Simulation summary

Formula & Space group & Case & Functional & Remark & Result & experiment \\
\hline
bismuth antimonide & P6₃/mmc & - & PBE+D4 & - & density of states N(E) averaged over approximately E_F ± 0.2 eV 0.453 states/eV per atom; average v_F 7.350 10⁵ m/s; structural energy difference relative to the P2/m form 67.06 meV atom⁻¹ & - \\
V₃Co₃SnGeSi₂ & Pm & with the lattice vectors of Mo₃Co₃SnGeSi₂ & DFT-LDA & - & net magnetization 0.00 Bohr magnetons per atom & - \\
Ba2Zr2Ni3O8 & I4/mmm & - & DFT (PBE) & - & density of states N(E) averaged over approximately E_F ± 0.4 eV 0.510 states/eV per atom; spin polarisation in the vicinity of the Fermi level -5.55 % & - \\
wurtzite cadmium(II) oxide & P6₃mc & - & DFT-LDA & without LO-TO splitting & highest phonon wavenumber at q = 0 (without LO–TO splitting) 447 cm-1 & CdO (rocksalt, Fm-3m): highest zone-centre phonon = 262 cm⁻¹ (infrared measurements) \\
NaHgP & P6₃mc & - & DFT (PBEsol) & - & calculated density 5.566 g/cm3; mean nearest-neighbour distance 2.626 angstrom; a 4.334 angstrom; c-axis length 9.338 angstrom; mean distance d_avg of the 3 nearest atoms from the Hg site 2.513 angstrom & - \\
Ag2CuSn & Pm & +1.2% biaxial strain in the (001) plane & DFT (PBEsol) & - & calculated electronic band gap 0.00 eV & - \\
Ga₈Te₂Se₅S & Pm & - & MACE-MPA-0+D3(BJ) (machine-learned potential) & - & G_Hill 19.47 GPa; E_VRH 49.05 GPa & - \\
Pb₂ZrSnO₆ & R3m & - & DFT-LDA & - & harmonic average of the effective mass of holes over crystal directions 0.819 m₀ & - \\
Ti₄W₃IrSi₈ & Pm & at 4 GPa & DFT (PBEsol) & - & a 5.903 angstrom; b-axis lattice constant 3.940 angstrom; c-axis length 9.523 angstrom; calculated density 8.698 g/cm3; mean nearest-neighbour distance 2.471 angstrom; shortest bond length from Ir to its first coordination sphere 2.472 angstrom & - \\
spinel lithium zinc niobate & - & uniaxially strained by +0.8% along [001] & PET-OMAD-S (machine-learned potential) & - & mean atomic volume 11.0 Å³ per atom & unstrained LiZnNbO4 (P4322): volume = 11.09 Å³/atom (diffraction) \\
Au₇GeSi & P3m1 & - & DFT (PBE) & - & density of states N(E) averaged over approximately E_F ± 0.2 eV 0.315 states/eV per atom & - \\
PtGeAs & F4̄3m & - & MACE-MPA-0 (machine-learned potential) & - & lowest zone-centre optic mode frequency (negative when imaginary) 133.9 cm-1 & - \\
wurtzite aluminum nitride & - & uniaxially strained by +1.6% along [0001], zero transverse strain & hybrid DFT (HSE06) & - & calculated lowest direct band-gap energy E_dir 5.280 eV & unstrained AlN (wurtzite, P63mc): band gap = 6.2 eV (300 K, direct) \\
α-manganese(II) telluride & - & uniaxially strained by -1.5% along [0001] & DFT-LDA & doubtful & density of states N(E) averaged over approximately E_F ± 0.2 eV 0.320 states/eV per atom & - \\
SiGe3C4 & P-43m & - & DFT (PBEsol) & - & a 4.511 angstrom; calculated density 5.319 g/cm3; mean nearest-neighbour distance 1.927 angstrom; shortest bond length from C to its first coordination sphere 1.900 angstrom; maximum first-shell bond length around carbon 1.972 angstrom & - \\
cubic BaTiO3 & Pm-3m & +1% biaxial strain in the (001) plane & PET-OMAD-S (machine-learned potential) & - & elastic strain energy 2.463 meV atom⁻¹; mean in-plane stress σ_∥ (positive = tensile) 3.099 GPa & - \\
SrMnCO2 & Pmmm & - & PET-OMat-S (machine-learned potential) & - & mean atomic volume 12.6 Å³ per atom & - \\
Al4TeSe2S & P3m1 & - & PBE+D3(BJ) & - & m_e* 0.47 m₀ & - \\
SnPbGe₂Si₁₆ & Pm & +4.5% (001) biaxial strain, out-of-plane dimension fixed & DFT (PBE) & - & elastic strain energy 45.74 meV atom⁻¹; mean in-plane stress σ_∥ (positive = tensile) 6.689 GPa & - \\
Ag2Li3Cl4Br & R3m & - & DFT (PBE) & - & mean atomic volume 24.2 Å³ per atom & - \\
Mg₃SeTe₂ & P3m1 & under biaxial strain of -1% in the (0001) plane & CHGNet 0.3.0+D3(BJ) (machine-learned potential) & - & mean atomic volume 30.1 Å³ per atom & - \\
MoPt2-type VNi₂ & - & - & DFT (PBEsol) & - & density of states N(E) averaged over approximately E_F ± 0.2 eV 0.849 states/eV per atom; average v_F 3.526 10⁵ m/s; ħω_p (directional average) 5.383 eV; directionally averaged resistivity–mean free path product 6.649 10⁻¹⁶ Ω m² & - \\
Hg₃SSeTe & P3m1 & - & PET-MAD-S 1.6 (machine-learned potential) & - & stiffness matrix element C44 10.72 GPa; Poisson's ratio (Hill) 0.365; longitudinal sound velocity v_l (polycrystalline) 2.834 km s⁻¹; transverse sound velocity v_t of the polycrystalline aggregate 1.305 km s⁻¹; Debye temperature from elastic constants 140.3 K & - \\
ZnIn2SiO6 & I4/m & - & DFT-LDA & - & enthalpy of formation -1.98 eV per atom & - \\
K2Li2AsBr & R3m & - & DFT-LDA & - & mean atomic volume 30.5 Å³ per atom & - \\
GaAl₆NAs₆ & Cm & - & AM05 & - & calculated electronic band gap 0.61 eV & - \\
WS2 & P63/mmc & +3.6% biaxial strain in the (0001) plane & GFN1-xTB (tight binding) & without LO-TO splitting & highest phonon wavenumber at q = 0 (without LO–TO splitting) 427 cm-1 & unstrained WS2 (P63/mmc): highest zone-centre phonon = 438.3 cm⁻¹ (powder, 300 K, infrared reflectance) \\
NaMgPt4 & P-6 & - & SevenNet-0 (machine-learned potential) & - & lowest zone-centre optic mode frequency (negative when imaginary) 58.23 cm-1 & - \\
Ge₁₁Si & Cm & under biaxial strain of +0.5% in the (010) plane & PET-OMAD-S (machine-learned potential) & - & mean atomic volume 22.7 Å³ per atom & - \\
Hf₂ZrTiSi₄ & Pm & under biaxial strain of +4.5% in the (001) plane & DFT (r2SCAN) & - & density of states N(E) averaged over approximately E_F ± 0.2 eV 0.274 states/eV per atom; elastic strain energy 55.19 meV atom⁻¹; mean in-plane stress σ_∥ (positive = tensile) 11.15 GPa & - \\
ordered MoS₀.₅Se₁.₅ & - & freestanding sheet, uniaxial ε = +1% along the shortest lattice translation & DFT (PBE) & - & elastic strain energy 0.896 meV atom⁻¹; σ_2D (uniaxial, tensile positive) 1.035 N/m & - \\
Zr3Si5C8 & P3m1 & -1% uniaxial strain along [0001] & DFT (r2SCAN) & - & harmonic average of the effective mass of holes over crystal directions 0.391 m₀ & - \\